First-principles data

When Pb3HgSeTe3 (space group Amm2) is calculated with HSEsol, the theoretical band gap is 0.40 eV.
When the (0 0 1) facet of titania-II (space group Pbcn, no. 60) (4.9 Å film) is calculated with r²SCAN, the ionization potential is 7.26 eV. Experimentally, TiO2 (P42/mnm) has an ionisation energy of 7.36 eV (single crystal, (001) face, photoelectron spectroscopy).
When zincblende cadmium telluride (space group F-43m, no. 216) is calculated with PET-OMAD-S+D3(BJ) (machine-learned potential), the volume is 33.0 Å³ per atom. When it is measured, the volume is 34.01 Å³/atom (diffraction).
When BiI3-type vanadium(III) bromide is calculated with rev-vdW-DF2, the largest spin moment on one atom is 1.912 μB.
When Hg substituting for Al in orthorhombic Ga<sub>2</sub>AlN<sub>3</sub> (space group Cmc2<sub>1</sub>, no. 36) (1 in 4) is calculated with MACE-MPA-0 (machine-learned potential), the substitution energy is 6.71 eV.
We ran r²SCAN on cubic ordered Ba<sub>0.25</sub>Sr<sub>0.75</sub>S (space group Pm-3m, no. 221) and found that its volume is 29.2 Å³ per atom.
We ran PBEsol on the (0001) facet of rhombohedral InAlTe<sub>3</sub> (space group R-3, no. 148) (19.5 Å film) and found that its ionization potential is 5.24 eV.
We ran PBEsol on the (1 0 0) facet of orthorhombic TaNbAsP (space group Imm2, no. 44) (5.0 Å film) and found that its density of states within about 0.2 eV of the Fermi level is 0.706 states/eV per atom.
When a 2D sheet of GeBi<sub>2</sub>Te<sub>4</sub> (under +1% of biaxial strain in its plane) is calculated with HSE06, the ionization potential is 5.53 eV.
When the (11-20) facet of wurtzite aluminum nitride (7.8 Å film) is calculated with LDA, the ionization potential is 5.95 eV. As measured, AlN (P63mc) has an ionisation energy of 9.5 eV (air-exposed epitaxial film, unchanged after sputter and anneal, synchrotron ARUPS).
We ran SevenNet-0 (machine-learned potential) on α-quartz silicon dioxide (space group P3<sub>2</sub>21, no. 154) and found that its volume is 13.4 Å³ per atom. Experiment gives it a volume of 12.56 Å³/atom (diffraction).
We ran PBEsol on a neutral N vacancy defect (site 2 of 2) in β-silicon nitride (28-atom cell, Si-rich) and found that its defect formation energy is 3.34 eV.